orthorhombic La$_2$ZnGa (space group Pmm2) by r²SCAN+rVV10 → formation energy -0.49 eV per atom
Ag2InGaTe4 (space group I-4), at 4 GPa by HSE06 → computed smallest direct gap 1.338 eV; vs experiment: AgGa0.5In0.5Te2 (alloy, I-42d): band gap = 1.12 eV (film, 295 K, optical absorption edge)